First-principles data

Sr2ScSbO6 (C2/m, no. 12) / DFT-LDA / calculated smallest direct gap: 3.754 eV
VTaNbC3 (Imm2) / HSE06 hybrid DFT / calculated band gap: 0.0 eV
H5NCl2 (Imm2), at 8 GPa / HSE06+D3 / longest distance from H to its first shell of neighbours: 1.326 Å / change in volume: -23.90 %
AlInSe2 (Cm, no. 8) / HSE06 hybrid DFT / calculated band gap: 0.2 eV
YNiZn4 (P-6m2, no. 187) / HSE12s / calculated band gap: 0.0 eV
GaAl5Sb6 (C222, no. 21) / DFT (PBEsol) (remark: without LO-TO splitting) / top optical phonon: 333 cm⁻¹
Mg2BrI3 (Pm, no. 6), +3% [010] uniaxial strain / HSE06+D3 / calculated smallest direct gap: 4.453 eV / energy relative to the unstrained cell: 3.726 meV/atom / uniaxial stress, positive in tension: 1.161 GPa
Ba2CoAuN (P4/mmm, no. 123), external pressure of 3 GPa / r2SCAN+rVV10 / density of states within about 0.2 eV of the Fermi level: 0.417 states/eV per atom
B2Al4P5As (P3m1, no. 156), +0.75% isotropic strain within the (0001) plane / r2SCAN meta-GGA / calculated smallest direct gap: 0.924 eV
Ga3AlP3N (R3m, no. 160) / PET-OMat-S (machine-learned potential) (remark: without LO-TO splitting) / top optical phonon: 557 cm⁻¹
Ga3AlAs2Sb2 (Pmm2, no. 25) / r2SCAN meta-GGA / lowest optical phonon at the zone centre (negative if imaginary): 54.91 cm⁻¹
SrAg2S2 (I4_1/amd, no. 141), -2% [110] uniaxial strain / M08-SO / calculated band gap: 4.7 eV
MoAlB4 (Immm, no. 71) / PBEsol+DMFT / largest lasting moment of a d shell in the paramagnet: 0.113 μB / largest instantaneous moment of a d shell: 1.692 μB / mass enhancement of the quasiparticles: 1.087
Cd3Se2Te (P3m1, no. 156), +3% isotropic strain within the (0001) plane / rSCAN / energy relative to the unstrained cell: 12.45 meV/atom / mean in-plane stress, positive in tension: 2.194 GPa
B2 AuMg (Pm-3m, no. 221) / PBEsol+D3(BJ) / density of states within about 0.4 eV of the Fermi level: 0.265 states/eV per atom
Hf2ZnCd (P4/mmm, no. 123), lattice parameters set to Hf2ZnIn values / r2SCAN meta-GGA / density of states within about 0.2 eV of the Fermi level: 0.862 states/eV per atom / mean Fermi velocity: 4.004 10⁵ m/s / Drude plasma energy (mean over directions): 5.046 eV / Drude plasma energy (in the basal plane): 5.534 eV / Drude plasma energy (along c): 3.892 eV / resistivity times mean free path, ρλ (mean over directions): 9.634 10⁻¹⁶ Ω m²
HgBe4S5 (I-4m2, no. 119) / r2SCAN meta-GGA / calculated band gap: 2.5 eV
KLi2SbS4 (I-42m), +3% shear strain between [110] and [001] / DFT (PBEsol) / calculated smallest direct gap: 1.972 eV
ScPt2Ga (P6_3/mmc, no. 194) / PET-OMat-S (machine-learned potential) / elastic constant C44: 39.96 GPa / Poisson's ratio (Hill average): 0.353 / longitudinal speed of sound in a polycrystal: 4.164 km/s / transverse speed of sound in a polycrystal: 1.984 km/s / elastic Debye temperature: 255.9 K
tetradymite (Bi2Te2S) (R-3m, no. 166), applied [11-20]–[0001] shear of +1.2% / B3LYP / calculated smallest direct gap: 1.152 eV [experiment: unstrained Bi2Te2S (R-3m): band gap 0.22 eV (polycrystal, from the Seebeck coefficient against temperature)]
TaRu5Si4 (P4/mmm, no. 123), external pressure of 2 GPa / PET-MAD-S 1.6 (machine-learned potential) / volume: 13 Å³ per atom
Co2PdNi3As3 (Amm2, no. 38) / TM / calculated band gap: 0.0 eV
BSeCl (Amm2), +1% uniaxial strain along [010] / PET-OMAD-S+D3(BJ) (machine-learned potential) (remark: doubtful: it relaxed to a cell whose proportions differ from the given one's by over 8%) / energy relative to the unstrained cell: 0.103 meV/atom / uniaxial stress, positive in tension: 0.163 GPa
tetragonal YC2 (I4/mmm), -1% biaxial strain in the (001) plane / DFT (PBEsol) / volume: 13 Å³ per atom [experiment: unstrained YC2 (I4/mmm): volume 13.95 Å³/atom (diffraction)]